{"formula": "delafossite CuCrO2", "xc": "HSE", "calculated band gap Eg [eV]": 3.3, "measured": "band gap = 3.2 eV"}
{"formula": "ScHf2Ir2PtSnBiTe", "sg": "Imm2", "xc": "r²SCAN", "calculated band gap Eg [eV]": 0.2}
{"formula": "Gd2YH3O3", "sg": "Imm2", "xc": "HSE", "calculated band gap Eg [eV]": 4.7}
{"formula": "AgNbO3", "sg": "Pbcm", "xc": "HSE", "calculated band gap Eg [eV]": 3.4, "measured": "band gap = 2.8 eV (polycrystal, UV-vis absorption)"}
{"formula": "HgS", "sg": "Pa-3", "xc": "HSEsol", "calculated band gap Eg [eV]": 0.0, "measured": "HgS (red, P3121): band gap = 2.07 eV"}
{"formula": "Ti3Fe4SiTe2", "sg": "P3m1", "xc": "DD-r2SCANH with spin-orbit coupling", "calculated band gap Eg [eV]": 1.2}
{"formula": "Ba3Bi2O6", "sg": "I4/mmm", "xc": "HSE", "calculated band gap Eg [eV]": 1.1}
{"formula": "B2AsP", "sg": "P-4m2", "xc": "HSE", "calculated band gap Eg [eV]": 1.8}
{"formula": "CeOBr2", "sg": "P6_3/mmc", "xc": "HSE06+D3", "calculated band gap Eg [eV]": 2.0}
{"formula": "HfTaO3N", "sg": "P2_1", "xc": "HSE", "calculated band gap Eg [eV]": 4.2, "measured": "Ta0.5Hf0.5N0.5O1.5 (alloy, P21/c): band gap = 2.27 eV (diffuse reflectance)"}
{"formula": "Tl4(TeO3)3", "sg": "R3", "xc": "HSE", "calculated band gap Eg [eV]": 3.4}
{"formula": "K2Pd3Te4", "sg": "Fddd", "xc": "HSE", "calculated band gap Eg [eV]": 0.9}
{"formula": "ScAl7N8", "sg": "Pm", "xc": "HSE", "calculated band gap Eg [eV]": 4.7}
{"formula": "LiNi2Be", "sg": "Fm-3m", "xc": "GGA-PBEsol", "calculated band gap Eg [eV]": 0.0}
{"formula": "LiTa2B2N2", "sg": "R-3m", "xc": "optB86b-vdW", "calculated band gap Eg [eV]": 0.0}
{"formula": "Ca2Cu3Zn8Al6", "sg": "R-3m", "xc": "r²SCAN", "calculated band gap Eg [eV]": 0.0}
{"formula": "Hf(CN2)2", "sg": "Pn-3m", "xc": "HSE", "calculated band gap Eg [eV]": 4.1}
{"formula": "γ-Ca2SiO4", "xc": "HSE", "calculated band gap Eg [eV]": 5.9}
{"formula": "IrPTe", "sg": "Pca21", "xc": "HSE", "calculated band gap Eg [eV]": 1.4}
{"formula": "Rh2MoO6", "sg": "P4_2/mnm", "xc": "HSE", "calculated band gap Eg [eV]": 0.7}
{"formula": "Na2ZnSiSe4", "sg": "I-42m", "xc": "DD-r2SCANH with spin-orbit coupling", "calculated band gap Eg [eV]": 3.6}
{"formula": "SrTa2V2O11", "sg": "Cc", "xc": "r²SCAN", "calculated band gap Eg [eV]": 3.2}
{"formula": "In(TeO3)F", "sg": "Pnma", "xc": "r2SCAN+rVV10", "calculated band gap Eg [eV]": 3.5}
{"formula": "BiWSbO6", "sg": "Pca2_1", "xc": "HSE", "calculated band gap Eg [eV]": 2.7}